Computed values

| Compound | Space group | Case | Functional | Remark | Result | experiment |
|---|---|---|---|---|---|---|
| VSn2PtS8 | P2 | - | vdW-DF2 | doubtful: it includes the strain energy of another functional's geometry | ΔEf -0.5 eV atom⁻¹ | - |
| WN | - | (10-10) film, about 8 Å thick | r2SCAN | - | work function 4.4 eV | - |
| (10-10) wurtzite zinc telluride surface | - | d_slab = 7.5 Å | PBE | - | conduction band minimum below the vacuum level 3.5 eV | ZnTe (F-43m): electron affinity 3.53 eV |
| L12 Ag3In | Pm-3m | neutral Ag-on-In antisite, 32-atom cell | LAK | doubtful: the k-mesh, or the interpolation on it, may be too coarse | electronic DOS in a window of about ±0.4 eV centered on the Fermi energy 0.263 states/eV per atom | - |
| In8TeSSe6 | R3m | - | LDA | - | calculated largest eigenvalue gap in the neighborhood of the Fermi level 0.251 eV; calculated HOMO-LUMO energy gap ΔEHL 0.251 eV | - |
| TiSiC2 | P63mc | - | PBE | - | C13 116.7 GPa; C33 256.7 GPa; C44 53.59 GPa; Poisson's ratio (Voigt–Reuss–Hill average) 0.309; vL (polycrystal) 8.949 km s⁻¹; transverse elastic wave velocity in the polycrystal 4.701 km s⁻¹ | - |
| ordered In0.5Al0.5Sb | P-4m2 | point defect Te_Sb, substituted fraction x = 1/16 | PBEsol | doubtful | substitution energy 0.0 eV | - |
| (11-20) ordered TlCl0.5Br0.5 surface | R-3m | d_slab = 9.1 Å | PBEsol | - | VBM depth below vacuum 5.5 eV | - |
| (001) CaBi2 surface | Cmcm | d_slab = 11.3 Å | PBE+D3(BJ) | doubtful: it includes the strain energy of another functional's geometry | surface energy γ 0.8 J/m2 | - |
| Si2CGe | P3m1 | point defect B_C (site 2 of 2), 12.5% B-doped | PBE | doubtful | electronic DOS in a window of about ±0.4 eV centered on the Fermi energy 0.107 states/eV per atom | - |
| (11-20) Li4AuCuSb2 surface | R3m | d_slab = 9.0 Å | PBEsol | - | surface energy γ 0.5 J/m2 | - |
| 2H-tin disulfide | P-3m1 | free-standing 2D crystal, thickness of 2 layers | LDA | - | conduction band minimum below the vacuum level 5.4 eV | SnS2 (P-3m1): electron affinity 4.16 eV (single crystal, 300 K, slight surface contamination, possible band bending, XPS and IPES) |
| chalcopyrite zinc germanium arsenide | - | neutral point defect V_Ge, relative to the pure elements, supercell of 32 atoms | MACE-MPA-0+D3(BJ) (machine-learned potential) | - | E_form 2.3 eV | - |
| WS2 | - | neutral W vacancy in a sheet, 36-atom cell | HSE06@PBE | - | conduction band minimum below the vacuum level 5.1 eV | - |
| (100) GeSi2 surface | C2/m | 11.7 Å thick hydrogen-passivated film | PBE0@PBE | - | calculated band gap 2.2 eV | - |
| (110) NiCuAl2 surface | P4/mmm | d_slab = 8.2 Å | PBEsol | - | surface energy γ 1.5 J/m2 | - |